First-principles data

compound & symmetry & method & G [GPa] & elastic modulus (E) [GPa] & Poisson's ratio σ & density [g/cm^3] & B [GPa] & elastic anisotropy index Aᵁ & observed \\
\hline
V-Fe-Al compound VFeAl$_{12}$ & Amm2 & r²SCAN & 66.2 & 164 & 0.24 & 3.31 & 105 & 0.23 & - \\
Ba8RhPd3 & C222 & r²SCAN & 7.8 & 19.9 & 0.28 & 4.66 & 14.7 & 0.12 & - \\
Y2CoPdC & P4/mmm & r²SCAN & 56.9 & 147 & 0.29 & 6.65 & 115 & 1.6 & - \\
Mg-Ni-Ag-In compound MgNiAgIn & F$\bar{4}$3m & r²SCAN & 33.7 & 90.8 & 0.35 & 7.69 & 99.4 & 3.3 & - \\
Sc-Mg-Ir-Sn compound ScMgIrSn & F$\bar{4}$3m & r²SCAN & 42.0 & 114 & 0.35 & 8.94 & 128 & 7.5 & - \\
barium indium germanide (Ba$_{3}$In$_{4}$Ge$_{2}$) & C2/m & r²SCAN & 25.2 & 61.2 & 0.22 & 5.69 & 33.9 & 0.53 & - \\
ordered BaMg$_{0.5}$Zn$_{1.5}$Au$_{2}$ & P$\bar{4}$m2 & r²SCAN & 12.3 & 34.6 & 0.40 & 9.15 & 59.7 & 2.0 & - \\
BaMgB2O5 & C2 & r²SCAN & 27.4 & 71.3 & 0.30 & 3.70 & 52.5 & 2.9 & - \\
calcium manganese oxide (CaMn$_{2}$O$_{6}$) & C2/m & r2SCAN+U & 54.8 & 142 & 0.30 & 3.85 & 112 & 0.77 & - \\
Y2MgHf & P4/mmm & r²SCAN & 32.3 & 79.7 & 0.23 & 5.76 & 50.0 & 1.3 & - \\
zirconium selenide (Zr$_{2}$Se$_{3}$) & C2/m & r²SCAN & 42.2 & 106 & 0.25 & 5.99 & 70.9 & 0.78 & - \\
FeVO$_{4}$-II & - & r2SCAN+U & 56.5 & 143 & 0.26 & 3.96 & 94.8 & 0.35 & FeVO4 (P-1): density 3.65 g/cm³; FeVO4 (P2/c): bulk modulus 174 GPa (high-pressure powder XRD) \\